| compound | symmetry | system | measured | theory | cell volume per atom [Å^3/atom] |
|---|---|---|---|---|---|
| Cd4Mg3S2Se5 | R3m | +1.2% biaxial strain parallel to (11-20) | - | SevenNet-l3i5+D3(BJ) (machine-learned potential) | 21.1 |
| Co2CuAl4 | I4/mmm | - | - | EAM (force field) | 14.2 |
| cubic perovskite BaNbO3 | Pm-3m | 3 GPa | BaNbO3 (Pm-3m) at ambient pressure: volume = 13.18 Å³/atom (diffraction) | SCAN | 13.8 |
| Ba2Y2O4IBr | P4mm | - | - | hybrid DFT (HSE06) | 23.5 |
| PbSbSe2I | C2/m | 6 GPa | - | hybrid DFT (HSE06) | 28.5 |
| FeCo5Al4 | P4/mmm | 10 GPa | - | DFT (r2SCAN) | 10.8 |
| Ca2NbN3 | C2/c | - | - | DFT-PBEsol | 15.4 |
| VAg5 | P2/m | 3 GPa | - | SevenNet-0 (machine-learned potential) | 16.9 |
| In6BP2Sb5 | R3m | - | - | PET-MAD-S 1.6 (machine-learned potential) | 30.3 |
| TiW5Al2 | P-4m2 | - | - | SCAN | 15.2 |
| ZrFeH | Pmma | - | - | SevenNet-l3i5 (machine-learned potential) | 11.2 |
| Ta3HfO8 | I4/mmm | - | - | DFT (r2SCAN) | 10.4 |
| TiNi4Ge5 | P4/mmm | - | - | DFT-PBEsol | 13.1 |
| BAl4As4Sb | I-4m2 | - | - | DFT (r2SCAN) | 22.2 |
| C3H3BrN2O3 | P2_1/m | +1% biaxial strain parallel to (100) | - | r2SCAN+D3(BJ) | 11.9 |
| Fe2Pt | P-3m1 | 20 GPa | - | hybrid DFT (HSE06) | 12.7 |
| W3MoCu2Co10 | P4/mmm | 2.5 GPa | - | MACE-MPA-0 (machine-learned potential) | 11.7 |
| LaB4C4 | P-6m2 | - | - | PBEsol+D3(BJ) | 12.6 |
| SrNiMnGe2 | I-4m2 | -1.5% biaxial strain parallel to (110) | - | DFT-PBEsol | 17.6 |
| 4H-silicon carbide | - | - | SiC (51-layer polytype, R3m): volume = 10.34 Å³/atom (diffraction) | MACE-MPA-0 (machine-learned potential) | 10.6 |
| rock-salt zirconium carbide | Fm-3m | - | volume = 12.98 Å³/atom (298 K, diffraction) | DFT-PBEsol | 12.7 |
| PdAuIn | I4mm | - | - | DFT (r2SCAN) | 17.7 |
| ScMnCl5 | C2/c | - | - | HISS | 28.9 |
| Sc2FeRu3C2P2 | Cm | - | - | DFT-PBEsol | 13.0 |
| A15 V3Al | - | +1% biaxial strain parallel to (001) | - | BEEF-vdW | 13.9 |
| CdZn2STe2 | C222 | -2% biaxial strain in the (001) plane | - | DFT-PBEsol | 23.4 |
| YAuOS | Cmme | - | - | DFT-PBEsol | 17.1 |
| Mg2AlSi2 | Immm | +0.8% axial strain in the [010] direction | - | DFT-PBEsol | 18.0 |
| In4Al3As4P3 | R3m | 3 GPa | - | MACE-MPA-0 (machine-learned potential) | 24.5 |
| B5AlP5As | P3m1 | -1.5% axial strain in the [11-20] direction | - | DFT (r2SCAN) | 13.1 |
| FeCoNi6 | Cmcm | - | - | DFT (r2SCAN) | 10.7 |
| Sc3UCo6Ge2 | P3m1 | +1% biaxial strain parallel to (0001) | - | PET-OMat-S (machine-learned potential) | 14.5 |